DFT results

At the r²SCAN level, Co2GeMn (Fm-3m, #225) (under 8 GPa pressure) shows a magnetic moment of 1.3 μB/atom. Measurements on Co2GeMn (Fm-3m) at ambient pressure find a saturation moment per atom of 1.232 μB.

At the mBJ level, NiHfO3 (R3c) (on the lattice of NiTiO3) shows a magnetic moment of 0.0 μB/atom.

According to GGA-PBE, CoHfNiSi2 (I-4m2, #119) (-3% uniaxial strain parallel to [001]) has a magnetic moment of 0.2 μB/atom.

According to r²SCAN, TiYAl2O6 (P-3m1) has a magnetic moment of 0.1 μB/atom.

According to GGA-PBEsol, Co2NiPd (R-3m, #166) (-3% (0001) biaxial strain, out-of-plane dimension fixed) has a magnetic moment of 1.0 μB/atom.

At the LDA level, FeRuTa2 (P4/mmm, #123) (same cell size and shape as V2RuFe) shows a magnetic moment of 0.2 μB/atom.

According to GGA-PBE, O4TiV (I-4m2, #119) has a magnetic moment of 0.2 μB/atom.

According to LDA, AuMn3Zn4 (Cmmm, #65) has a magnetic moment of 1.0 μB/atom.

At the GGA-PBEsol level, Mn2Sb (dimanganese antimonide) (P4/nmm, #129) (+4.5% [001]/[110] shear strain) (remark: not the ground state) shows a magnetic moment of 1.7 μB/atom. Experiment gives unstrained Mn2Sb (P4/nmm) a saturation moment per atom of 0.633 μB.

According to GGA-PBEsol, Fe3Mn2Ni7 (Fmmm, #69) has a magnetic moment of 1.5 μB/atom.

At the r²SCAN level, Mn2NbO7Ta (Cmc2_1, #36) shows a magnetic moment of 0.0 μB/atom.

According to GGA-PBE, BIr6ScV (F-43m, #216) has a magnetic moment of 0.0 μB/atom.

At the GGA-PBEsol level, a 2D sheet of CrTaTe4 shows a magnetic moment of 0.4 μB/atom.

According to r²SCAN, CrGe9O20 (C2/m, #12) has a magnetic moment of 0.1 μB/atom.

At the GGA-PBE level, spinel mercury chromium sulfide shows a magnetic moment of 0.9 μB/atom. When it is measured, the saturation moment per atom is 0.8571 μB (2 K, SQUID magnetometry).

At the LDA (VWN) level, GdNiRuSi2 (I-4m2, #119) (uniaxial ε_[001] = +2.25%, ε⊥ = 0) shows a magnetic moment of 1.4 μB/atom.

According to SCAN, AgCoO2 (silver cobalt oxide) (P4/mmm, #123) (under 8 GPa pressure) (remark: not the ground state) has a magnetic moment of 0.8 μB/atom.

According to LDA, PbVNAs (P3m1) has a magnetic moment of 0.2 μB/atom.

According to revTPSS, AlGaNd2O6 (R-3, #148) (biaxially strained by +1.5% in the (0001) plane) has a magnetic moment of 0.6 μB/atom.

At the r²SCAN level, AgMnCu2F7 (C2/m) shows a magnetic moment of 0.6 μB/atom.

According to WC, FeCo2Pd (C2/m) has a magnetic moment of 1.6 μB/atom.

According to GGA-PBEsol, Ca2O6RuZr (Fm-3m, #225) has a magnetic moment of 0.2 μB/atom.

According to rev-vdW-DF2, C3Ge3Sn2V4 (P3m1, #156) has a magnetic moment of 0.2 μB/atom.

According to PBE+U, Au6Gd2Zn3 (R-3c, #167) has a magnetic moment of 1.3 μB/atom.

At the GGA-PBE level, CuMnSb (I-4m2) (+2% uniaxial strain along [001], other dimensions held) shows a magnetic moment of 0.0 μB/atom.

At the GGA-PBE level, FeMnNi2 (Pmmm, #47) (uniaxial ε_[001] = -3.6%, ε⊥ = 0) shows a magnetic moment of 1.8 μB/atom.

According to PW91, HfCrSb2 (P-3m1) (remark: not the ground state) has a magnetic moment of 0.8 μB/atom.

According to revPBE, FeMnO6Sr2 (P4/mmm, #123) has a magnetic moment of 0.7 μB/atom.

At the GGA-PBEsol level, O8TaTi2V (Pmm2, #25) (+4.5% [100]/[001] shear strain) shows a magnetic moment of 0.1 μB/atom.

According to revPBE, CoAg2Cu (P2/m) has a magnetic moment of 0.4 μB/atom.

According to GGA-PBE, Fe3Na3O8Pt (R-3m, #166) (same cell size and shape as Na3Fe3NiO8) has a magnetic moment of 0.9 μB/atom.

According to LDA (VWN), EuS2Zn (R-3m, #166) has a magnetic moment of 1.7 μB/atom.